| crystal | space group | case | theory | remark | result | lab value |
|---|---|---|---|---|---|---|
| Mo3CrN4 | P-6m2 | C substituting for N (next to 6 Mo), 1 in 16 | r²SCAN | doubtful | substitutional energy 0.50 eV | - |
| Sn3SrBa2O9 | P-3m1, no. 164 | - | rigid-ion Morse (force field) | - | compression modulus 154 GPa | - |
| yttrium orthoaluminate (YAlO3) | R-3c, no. 167 | (11-20) surface, slab thickness = 7.9 Å | GGA-PBE | - | VBM depth below vacuum 6.59 eV | - |
| strontium magnesium fluoride (SrMgF4) | Cmc2_1, no. 36 | (010) surface, slab thickness = 7.4 Å | DFT-LDA | - | E_vac − E_CBM 1.86 eV | - |
| molybdenite (molybdenum disulphide) | P6_3/mmc, no. 194 | substitutional Bi on the S site (Bi_{S}), +3.6% (0001) epitaxial strain, dopant fraction 1/16 | GGA-PBE | doubtful: it includes the strain energy of another functional's geometry | substitutional energy 2.23 eV | - |
| cesium iodide (CsI) | - | slab model of the (110) surface, thickness ≈ 11 Å, Rb substituted for the outermost Cs | GGA-PBE | - | calculated energy band gap 3.34 eV | - |
| rhombohedral tungsten disulfide | - | atomically thin sheet, 4L | HSE06@PBE | doubtful | VBM depth below vacuum 5.09 eV | WS2 (R3m): ionisation energy 5.74 eV (film, 1 layer) |
| α-magnesium hydride | - | - | HSE06@PBE | - | calculated energy band gap 4.80 eV | - |
| In2Zn2CdO6 | R3m, no. 160 | - | HSE06+D3(BJ) | - | calculated largest energy gap near the Fermi level 1.898 eV; calculated HOMO-LUMO energy gap ΔE_HL 1.898 eV | - |
| hcp platinum | - | - | GGA-PBEsol | doubtful | N(E) within ~0.4 eV of E_F 1.612 states/eV per atom | - |
| AlGaN2(11-20) | P3m1, no. 156 | slab thickness = 9.4 Å | GGA-PBEsol | - | VBM depth below vacuum 5.87 eV | - |
| FePt2Hg | P4/mmm | (110) surface, 4.1 Å film | r²SCAN | doubtful: it includes the strain energy of another functional's geometry | specific surface energy 1.50 J/m² | - |